Compound	Space group	Case	Method	Result	expt.
Cr3Si-type Mo3Si	-	-	r²SCAN	lattice constant a 4.885 Å; density 9.001 g/cm³; mean distance to the nearest neighbour 2.515 Å	a = 4.893 Å (Cr3Si type), density 8.97 g/cm³ (cubic, theoretical density)
Ti4Mo3	C2/m	-	r²SCAN	lattice constant a 9.623 Å; lattice constant b 4.470 Å; lattice constant c 5.285 Å; density 7.051 g/cm³; mean distance to the nearest neighbour 2.688 Å; β of the conventional cell 96.72 °	-
Sc3Co2Zn	P4/mmm	spins ferromagnetic	PBEsol	lattice constant a 3.109 Å; lattice constant c 9.734 Å; density 5.614 g/cm³; mean distance to the nearest neighbour 2.695 Å	-
Ba3Zn2Sn2Pb2	Cm	-	r²SCAN	lattice constant a 13.20 Å; lattice constant b 4.785 Å; lattice constant c 9.714 Å; density 6.516 g/cm³; mean distance to the nearest neighbour 2.980 Å; β of the conventional cell 96.90 °	-
ScF3	Pm-3m	-	PBEsol	lattice constant a 4.026 Å; density 2.593 g/cm³; mean distance to the nearest neighbour 2.013 Å	a = 4.013 Å (300 K, diffraction), density 2.5 g/cm³
Sn2PtS3Se3	P3m1	+1% axial strain in the [1-100] direction	HSE06+D3	lattice constant a 3.712 Å; lattice constant c 17.66 Å; density 6.068 g/cm³; mean distance to the nearest neighbour 2.547 Å; shortest distance from Se to its first shell of neighbours 2.481 Å; longest distance from Se to its first shell of neighbours 2.675 Å	-
C6H5FN2	P-1	at 4.5 GPa	r2SCAN+D3(BJ)	lattice constant a 5.521 Å; lattice constant b 6.437 Å; lattice constant c 7.569 Å; density 1.791 g/cm³; mean distance to the nearest neighbour 1.125 Å; shortest distance from N to its first shell of neighbours 1.151 Å	-
FeCoPd6	P4/mmm	pressure: 7.5 GPa	PBEsol	lattice constant a 3.768 Å; lattice constant c 7.550 Å; density 11.67 g/cm³; mean distance to the nearest neighbour 2.664 Å; shortest distance from Co to its first shell of neighbours 2.664 Å; longest distance from Co to its first shell of neighbours 2.664 Å	-
Ag6ZnGa	P-6m2	at 6 GPa	r²SCAN	lattice constant a 5.640 Å; lattice constant c 4.606 Å; density 10.24 g/cm³; mean distance to the nearest neighbour 2.796 Å; shortest distance from Zn to its first shell of neighbours 2.809 Å; longest distance from Zn to its first shell of neighbours 2.820 Å	-
Cd3Hg2ZnTe6	P3m1	(0001) biaxial strain, ε = +0.8%	HSE06	lattice constant a 4.621 Å; lattice constant c 22.50 Å; density 6.264 g/cm³; mean distance to the nearest neighbour 2.805 Å; shortest distance from Te to its first shell of neighbours 2.675 Å; longest distance from Te to its first shell of neighbours 2.849 Å	-
CuHg2InS4	Cm	-3.6% biaxial strain in the (100) plane	r²SCAN	lattice constant a 15.35 Å; lattice constant b 3.893 Å; lattice constant c 6.709 Å; density 6.520 g/cm³; mean distance to the nearest neighbour 2.375 Å; shortest distance from S to its first shell of neighbours 2.257 Å	-
GeC	P6_3/mmc	-2.4% axial strain in the [0001] direction	r2SCAN+rVV10	lattice constant a 3.215 Å; density 4.465 g/cm³; mean distance to the nearest neighbour 1.856 Å; shortest distance from C to its first shell of neighbours 1.856 Å; longest distance from C to its first shell of neighbours 1.856 Å; mean transverse strain 0.006 %	-